Fe2MnNi8Pt in Pmm2 by PET-OMat-S (machine-learned potential) => modulus of rigidity (Hill average) 93.48 GPa, E_Hill 236.7 GPa
BaMg2Bi2 in P-3m1 by MACE-MPA-0 (machine-learned potential) => modulus of rigidity (Hill average) 19.90 GPa, E_Hill 49.98 GPa, stiffness matrix element C11 64.54 GPa, stiffness matrix element C12 21.93 GPa, stiffness matrix element C13 22.66 GPa, stiffness matrix element C33 46.59 GPa
galena (PbS) by r2SCAN+rVV10 => modulus of rigidity (Hill average) 33.14 GPa, E_Hill 84.08 GPa, νH 0.269; vs measured: shear modulus 34.3 GPa (treated as isotropic solid), Young's modulus 68.95 GPa (polycrystal, resonant ultrasound spectroscopy), Poisson's ratio 0.27 (polycrystal, PECS sintered)
BrCl2Cs3 in Immm by PET-MAD-S 1.6 (machine-learned potential) => modulus of rigidity (Hill average) 6.13 GPa, E_Hill 15.91 GPa, νH 0.299, polycrystalline P-wave velocity 2.504 km/s, transverse sound velocity vt of the polycrystalline aggregate 1.341 km/s, Debye temperature from elastic wave velocities 125.7 K
CSi9 in R3m by PET-MAD-S 1.6 (machine-learned potential) => modulus of rigidity (Hill average) 60.50 GPa, E_Hill 150.8 GPa, stiffness matrix element C11 172.2 GPa, stiffness matrix element C12 58.53 GPa, stiffness matrix element C13 51.90 GPa, stiffness matrix element C33 228.3 GPa
BaCaO6Zr2 in Pmm2 by PBEsol => modulus of rigidity (Hill average) 66.26 GPa, E_Hill 171.8 GPa, νH 0.296, polycrystalline P-wave velocity 6.601 km/s, transverse sound velocity vt of the polycrystalline aggregate 3.550 km/s
CdMg3Te6Zn2 in P3m1 by PET-OMat-S (machine-learned potential) => modulus of rigidity (Hill average) 14.41 GPa, E_Hill 38.22 GPa, stiffness matrix element C11 56.33 GPa, stiffness matrix element C12 28.83 GPa, stiffness matrix element C13 23.22 GPa, stiffness matrix element C33 66.54 GPa
Hg5S3Se2 in R3m by LDA => modulus of rigidity (Hill average) 15.23 GPa, E_Hill 42.18 GPa, stiffness matrix element C11 82.66 GPa, stiffness matrix element C12 53.76 GPa, stiffness matrix element C13 45.47 GPa, stiffness matrix element C33 96.33 GPa
O3SnZn in R32 by MACE-MPA-0 (machine-learned potential) => modulus of rigidity (Hill average) 49.76 GPa, E_Hill 135.0 GPa, stiffness matrix element C11 246.4 GPa, stiffness matrix element C12 141.6 GPa, stiffness matrix element C13 101.0 GPa, stiffness matrix element C33 238.2 GPa
Ga2SeTe in P3m1 by PBEsol+D3 => modulus of rigidity (Hill average) 18.57 GPa, E_Hill 46.21 GPa, stiffness matrix element C11 82.46 GPa, stiffness matrix element C12 24.29 GPa, stiffness matrix element C13 13.18 GPa
LiInSi2O6 in Pmm2 by MACE-MPA-0 (machine-learned potential) => modulus of rigidity (Hill average) 59.39 GPa, E_Hill 155.2 GPa, νH 0.307, polycrystalline P-wave velocity 7.063 km/s, transverse sound velocity vt of the polycrystalline aggregate 3.728 km/s, Debye temperature from elastic wave velocities 564.1 K
NiO in R-3m by SevenNet-l3i5 (machine-learned potential) => modulus of rigidity (Hill average) 81.64 GPa, E_Hill 209.1 GPa, νH 0.281, polycrystalline P-wave velocity 6.378 km/s, transverse sound velocity vt of the polycrystalline aggregate 3.521 km/s, Debye temperature from elastic wave velocities 553.1 K; vs measured: shear modulus 89.5 GPa (trigonal, single crystal, 300 K, Hill average from single-crystal constants, ultrasonic pulse), Young's modulus 231.9 GPa (single crystal, 298 K, Voigt-Reuss-Hill average of measured pseudocubic elastic constants), Poisson's ratio 0.28 (single crystal, 298 K, Voigt-Reuss-Hill average of measured pseudocubic elastic constants), longitudinal speed of sound 6.58 km/s (trigonal, single crystal, 296 K, Hill average from single-crystal constants, ultrasonic pulse), transverse speed of sound 3.614 km/s (trigonal, single crystal, 300 K, Hill average from single-crystal constants, ultrasonic pulse), Debye temperature 579.2 K (trigonal, single crystal, 296 K, from elastic constants, ultrasonic pulse)
CoRuSi6Ti in I4mm by PET-OMat-S (machine-learned potential) => modulus of rigidity (Hill average) 64.92 GPa, E_Hill 169.3 GPa, stiffness matrix element C11 168.3 GPa, stiffness matrix element C12 126.2 GPa, stiffness matrix element C13 116.2 GPa, stiffness matrix element C33 257.3 GPa
HfO2 in P42/nmc by PBEsol => modulus of rigidity (Hill average) 77.93 GPa, E_Hill 207.8 GPa, stiffness matrix element C11 402.4 GPa, stiffness matrix element C12 244.9 GPa, stiffness matrix element C13 70.79 GPa; vs measured: HfO2 (P21/c): shear modulus 109.2 GPa (powder, sonic resonance at room temperature), Young's modulus 283.6 GPa (powder, sonic resonance at room temperature)
I6Mg2Pb in R3m by MACE-MPA-0+D3(BJ) (machine-learned potential) => modulus of rigidity (Hill average) 9.14 GPa, E_Hill 23.18 GPa, stiffness matrix element C11 39.29 GPa, stiffness matrix element C12 14.31 GPa, stiffness matrix element C13 7.35 GPa, stiffness matrix element C33 21.93 GPa
CuAu-ordered InGaSb2 in P-4m2 by PET-OMAD-S+D3(BJ) (machine-learned potential) => modulus of rigidity (Hill average) 23.21 GPa, E_Hill 60.36 GPa, stiffness matrix element C11 88.13 GPa, stiffness matrix element C12 23.17 GPa, stiffness matrix element C13 40.06 GPa, stiffness matrix element C33 70.67 GPa